Calculated properties

formula  symmetry  system  measured  functional  remark  result
Bi2 Ni1 O6 Sn1  Cm  -  -  BLYP  not the ground state; doubtful: it includes the strain energy of another functional's geometry  formation energy from the elements -1.18 eV per atom
S4 V1 W1  P-6m2  -  -  PBE+D3(BJ)  -  atomic volume 16.9 Å³/atom
EuTiO3  Pm-3m  -  density 6.952 g/cm³ (perovskite type, X-ray cell volume), a = 3.897 Å (perovskite, cubic or pseudocubic cell)  DFT-PBEsol  -  mass density 7.052 g/cm³; mean nearest-neighbor separation 2.100 Å; lattice parameter a 3.879 Å; avg. NN distance at the Eu site (12 neighbors) 2.743 Å
Ge2 Rh3 Se2  R-3m  -  -  SevenNet-l3i5 (machine-learned potential)  -  Voigt–Reuss–Hill shear modulus 29.98 GPa; Hill-averaged Young's modulus 79.53 GPa; single-crystal elastic constant C11 104.6 GPa; single-crystal elastic constant C12 54.88 GPa; single-crystal elastic constant C13 40.29 GPa; single-crystal elastic constant C33 235.8 GPa
Hf1 O6 Sn1 Sr2  I4/m  -  -  DFT-PBE  -  formation energy from the elements -2.77 eV per atom
Al2 Ni1 Ta1  I-4m2  -3% uniaxial strain parallel to [001]  -  DFT-PBE  -  atomic volume 14.7 Å³/atom
Co1 Mn1 Ni5 Pt1  Immm  -  -  PET-OMat-S (machine-learned potential)  -  bulk modulus K 181 GPa
Al1 C1 Hf1 W1  R3m  -  -  DFT (LDA)  -  electronic density of states near the Fermi level (within about 0.2 eV) 0.449 states/eV per atom; mean Fermi velocity ⟨v<sub>F</sub>⟩ 3.965 10⁵ m/s
ordered NiGe<sub>0.5</sub>Si<sub>0.5</sub>  Pmc2<sub>1</sub>  -0.5% uniaxial strain parallel to [010]  -  DFT (LDA)  -  electronic density of states near the Fermi level (within about 0.2 eV) 0.271 states/eV per atom
Hf1 S1 Se1  P3m1  -4.5% uniaxial strain parallel to [0001]  -  DFT (r2SCAN)  -  computed smallest direct gap 1.622 eV
Co1 Mo1  Pm-3m  -  -  r2SCAN+rVV10  not the ground state; doubtful  bulk modulus K 243 GPa
Al2 La1 O6 Y1  Imm2  -  -  AM05  doubtful  hole effective mass (harmonic mean over directions) 1.017 m_0
Hf1 O6 Pb2 Ti1  P4/mmm  -  -  revPBE  -  computed smallest direct gap 1.717 eV
ordered Hf<sub>0.25</sub>Zr<sub>0.75</sub>O<sub>2</sub>  Amm2  -  -  DFT-PBE  -  longest Hf–neighbour distance in the first coordination sphere 2.067 Å
B2 Fe1 Ni1  Pmc2<sub>1</sub>  -  -  DFT-PBEsol  doubtful  electronic density of states near the Fermi level (within about 0.2 eV) 0.227 states/eV per atom
hexagonal close-packed iridium  -  (0001) in-plane biaxial strain of -1%  unstrained Ir (Fm-3m): volume 14.15 Å³/atom (diffraction)  SevenNet-0 (machine-learned potential)  -  atomic volume 14.5 Å³/atom